Simulation summary

Crystal & Space group & Case & Method & Calculated band gap [eV] & lab value \\
\hline
Ca1 F4 Pb1 & #166 & (0001) biaxial strain, ε = -2% & WC & 4.47 & - \\
Hf1 O2 & #141 & keeping the TiO$_2$ lattice & LDA & 4.30 & unstrained Hf1 O2 (phase not stated): band gap 5.68 eV \\
ordered Hf$_{0.5}$Ti$_{0.5}$O$_2$ & #47 & (001) biaxial strain, ε = -1% & r²SCAN & 2.32 & Hf0.5Ti0.5O2 (orthorhombic, Pbcn): optical gap 3.42 eV (film, annealed, indirect allowed transition, XPS Hf:Ti 0.38:0.62, optical absorption) \\
In2Ga2P3As & R3m & +3% uniaxial strain along [0001], other dimensions held & HSE06 & 0.74 & - \\
Al3 As1 Sb2 & #44 & (001) biaxial strain, ε = +0.8% & r²SCAN & 1.31 & - \\
layered hexagonal ScN & - & -3% [0001] uniaxial strain, lateral dimensions fixed & PBEsol0 & 2.02 & unstrained ScN (Fm-3m): band gap 0.9 eV \\
Pt1 Se2 & - & free-standing 2D crystal & PBEsol+SOC & 1.19 & - \\
perovskite CdSnO$_3$ & - & - & PBE & 0.48 & optical gap 3.0 eV (at an unstated temperature) \\
La1 Lu1 O8 Ta2 & #5 & (001)-plane biaxial strain: +2%, cell clamped out of plane & HSE06@PBE & 5.97 & - \\
W2Mo2S5Se3 & P3m1 & - & PBE+D3(BJ) & 0.60 & - \\
cubic InN & - & - & HSE06 & 0.44 & band gap 0.61 eV (zincblende, direct) \\
La3 Tl1 & #221 & - & LDA+SOC & 0.00 & band gap 0 eV (L1_2, AuCu3 type, a metal, no gap) \\
As1 Cs1 I4 & #65 & - & SCAN & 1.16 & - \\
ordered W$_{0.75}$Mo$_{0.25}$S$_2$ & #187 & uniaxial strain ∥ [1$\bar{1}$00]: +1% & r²SCAN+rVV10 & 0.87 & W0.75Mo0.25S2 (alloy, P63/mmc): optical gap 1.9 eV (1 layer, reflectance contrast at room temperature) \\
cubic RbCdF$_3$ & - & - & GW (G0W0@PBE) & 6.20 & - \\
Al1 O3 Y1 & #62 & - & PBE & 5.75 & - \\
Zr2HfTaGe4 & Pmmm & -0.5% biaxial strain in the (010) plane & PBE & 0.00 & - \\
Ag1 Rh1 Ru2 & #156 & - & PBEsol & 0.00 & - \\
Hf1 Si1 Ta1 Zr1 & #6 & - & rev-vdW-DF2 & 0.00 & - \\
SnPbO2 & Cmc21 & - & rev-vdW-DF2 & 1.46 & - \\
S1 Se1 W1 & - & free-standing 2D crystal & rSCAN & 1.80 & - \\
O6 Sr2 Ta1 Ti1 & #123 & - & SCAN & 0.00 & - \\
As1 O3 Pb1 & #225 & at 2 GPa & HSE06@PBE & 1.18 & - \\
Al2 Li1 Na1 O4 & #7 & (100) biaxial strain, ε = -1% & HSE06@PBE & 5.83 & - \\